crystal, symmetry, case, method, remark, result, expt.
MgY4ScRu2, R-3m, -, PET-OMat-S (machine-learned potential), without LO-TO splitting, top zone-centre optical mode 251 cm⁻¹, -
SnOS, P213, -, LDA, without LO-TO splitting, top zone-centre optical mode 529 cm⁻¹, -
PbHgS2, R-3m, at 4 GPa, r²SCAN, -, computed minimum vertical band gap 1.172 eV, -
SnSeTe, "P-3m1, #164", fixed WSeTe cell, PBE+D3(BJ), -, avg. NN distance rNN 2.836 Å; mean bond length between the Sn site and its 6 nearest neighbours 2.909 Å, -
AlIn3As4, "P-43m, #215", fixed AlIn3P4 cell, PBE, without LO-TO splitting, top zone-centre optical mode 368 cm⁻¹, -
CdHfSb2, "P3m1, #156", -, HSEsol, "doubtful: the step to a band edge, which was taken from another method's bands, may not hold here", computed minimum vertical band gap 0.472 eV, -
Sr2CuTeO6, I4/m, -, LDA, -, maximum site-projected spin moment 0.574 Bohr magnetons, "ordered moment = 0.69 μB (tetragonal double perovskite, powder, for Cu, 1.5 K, neutron diffraction)"
MnFeGe, "P6_3/mmc, #194", under biaxial strain of +1% in the (0001) plane, LAK, -, net spin moment 1.87 μB per atom, -
In3AlB2N6, "Cm, #8", pressurized to 5 GPa, r²SCAN, -, cell length a 11.98 Å; b lattice parameter 3.115 Å; c-axis lattice parameter 7.192 Å; crystal density 6.094 g cm⁻³; avg. NN distance rNN 1.731 Å; shortest bond length from N to its first coordination sphere 1.487 Å, -
Ta2NbCrN4, "P3m1, #156", "biaxially strained by +3.6% in the (0001) plane, cell otherwise fixed", PBE, doubtful, computed band gap Eg 0.00 eV, -
NiAs2O6, "P-31m, #162", -, WC, -, formation energy -1.08 eV atom⁻¹, -
CaCoNiP2, I-4m2, -, MACE-MPA-0 (machine-learned potential), -, Voigt–Reuss–Hill shear modulus 66.91 GPa; Young's modulus (Voigt–Reuss–Hill average) 163.8 GPa; elastic stiffness c11 231.7 GPa; elastic stiffness c12 41.25 GPa; elastic stiffness c13 58.67 GPa; elastic stiffness c33 131.3 GPa, -
MgZn3O4, "Cm, #8", Cm atomic arrangement, PET-OMat-S (machine-learned potential), -, energy per atom referenced to the Pm-ordered phase with 38% unlike pairs -0.470 meV atom⁻¹, -
Au2CuInSn, "P3m1, #156", -, r²SCAN, -, crystal density 11.51 g cm⁻³; avg. NN distance rNN 2.724 Å; cell length a 4.537 Å; c-axis lattice parameter 5.589 Å; mean bond length between the Sn site and its 5 nearest neighbours 2.780 Å, -
BaHfH6, "R-3m, #166", pressurized to 6 GPa, r²SCAN, -, N(E) within ~0.2 eV of EF 0.067 states/eV per atom, -
bcc tantalum metal, -, pressurized to 20 GPa, AM05, -, N(E) within ~0.2 eV of EF 1.187 states/eV per atom; mean Fermi speed 6.794 10⁵ m/s; direction-averaged ωp 9.960 eV; ρ0λ averaged over transport directions 3.812 10⁻¹⁶ Ω m², Ta (Im-3m) at ambient pressure: plasma energy = 6.2 eV
ζ-FeZn13, -, -, LDA, -, net spin moment 0.03 μB per atom, -
Ni8GeSi7, Pm, +3% uniaxial strain along [100], r²SCAN, -, mean atomic volume 12.1 Å³/atom, -
Y4S5O, "Cm, #8", -, PBEsol, doubtful: it includes the strain energy of another functional's geometry, formation energy -2.45 eV atom⁻¹, -
NaPtCoF6, "P4_2nm, #102", -, PBE+U, -, formation energy -2.10 eV atom⁻¹, -
MgZn, Pmma, -, PBE, without LO-TO splitting, top zone-centre optical mode 261 cm⁻¹, -
TiHfO4, "Cmmm, #65", -, SevenNet-0 (machine-learned potential), -, mean atomic volume 11.7 Å³/atom, -
Sn2SiGeO8, Pmmm, -1% biaxial strain in the (001) plane, PBE+D3, -, computed band gap Eg 1.10 eV, -
NaBiO2, "P4mm, #99", pressurized to 7.5 GPa, GW (G0W0 from PBE), -, computed band gap Eg 1.39 eV, -
Se (selenium), "P3_121, #152", under biaxial strain of -2.25% in the (0001) plane, PBE+D3(BJ), -, cell length a 3.974 Å; c-axis lattice parameter 5.197 Å; crystal density 5.534 g cm⁻³; avg. NN distance rNN 2.453 Å; shortest bond length from Se to its first coordination sphere 2.453 Å; longest Se bond length in the first coordination shell 2.453 Å, "unstrained Se (P3121): a = 4.35, c = 4.95 Å (286 K); unstrained Se (hexagonal, P3121): density = 4.8 g/cm³ (300 K)"
NiCl2 (nickel(II) chloride), "Fm-3m, #225", -, r²SCAN, -, net spin moment 0.67 μB per atom, -
brookite titania, -, under biaxial strain of +0.5% in the (001) plane, SevenNet-0 (machine-learned potential), -, mean atomic volume 11.1 Å³/atom, unstrained TiO2 (Pbca): volume = 10.72 Å³/atom (diffraction)
HfCoNiSi2, "I-4m2, #119", under biaxial strain of +3.6% in the (110) plane, PBEsol, -, cell length a 3.719 Å; c-axis lattice parameter 10.00 Å; crystal density 8.473 g cm⁻³; avg. NN distance rNN 2.383 Å; shortest bond length from Si to its first coordination sphere 2.276 Å; longest Si bond length in the first coordination shell 2.376 Å, -
InS (indium monosulfide), "Pnnm, #58", shear strain of +3% between the [100] and [001] directions, PBEsol, -, computed band gap Eg 0.81 eV, "unstrained InS (β, orthorhombic, Pnnm): band gap = 2.07 eV (indirect)"
Mo4Se3Te5, "Pm, #6", under uniaxial strain of +3% in the [010] direction, rVV10, -, mean atomic volume 24.9 Å³/atom, -
SrMn2As2, "P-3m1, #164", "biaxially strained by +2% in the (0001) plane, cell otherwise fixed", PET-OMat-S (machine-learned potential), not the ground state, E_strained − E_unstrained 4.381 meV atom⁻¹; half-trace of the in-plane stress tensor (compression negative) 1.475 GPa, -
Al3GaSb4, "P-43m, #215", -, PBE, -, mean atomic volume 30.2 Å³/atom, -